DFT results

When C18H16BrNO4 in P21 is calculated with r2SCAN+rVV10, the volume per atom is 10.0 Å³/atom.
We ran r²SCAN on Y3Sc2Mg2 in Cmmm and found that its volume per atom is 28.1 Å³/atom.
When tetragonal NbFr2AtBr5 in No. 107 is calculated with r2SCAN+rVV10, the volume per atom is 37.4 Å³/atom.
We ran r²SCAN on orthorhombic Zn3Pd5La2 in No. 72 and found that its volume per atom is 19.0 Å³/atom.
We ran r²SCAN on monoclinic Cr3Zr2Si4 in No. 14 and found that its volume per atom is 14.5 Å³/atom.
We ran r2SCAN+U+rVV10 on rhombohedral FeSnF6·6H2O in No. 148 and found that its volume per atom is 10.2 Å³/atom. As measured, FeSnF6·6H2O (R-3) has a volume of 10.83 Å³/atom (diffraction).
When Ca2MgInN in P4/mmm is calculated with r²SCAN, the volume per atom is 21.4 Å³/atom.
We ran r²SCAN on tetragonal AlGaRh2 in No. 123 and found that its volume per atom is 13.3 Å³/atom.
We ran r²SCAN on hexagonal Ga2Pd3La in No. 191 and found that its volume per atom is 18.3 Å³/atom.
When orthorhombic ZnAg2SeBr2 in No. 36 is calculated with r2SCAN+rVV10, the volume per atom is 26.5 Å³/atom.
When monoclinic C18H20O8P2Pb in No. 5 is calculated with r2SCAN+rVV10, the volume per atom is 9.7 Å³/atom.
We ran r2SCAN+rVV10 on rhombohedral TiPu3K4Te8 in No. 166 and found that its volume per atom is 35.0 Å³/atom.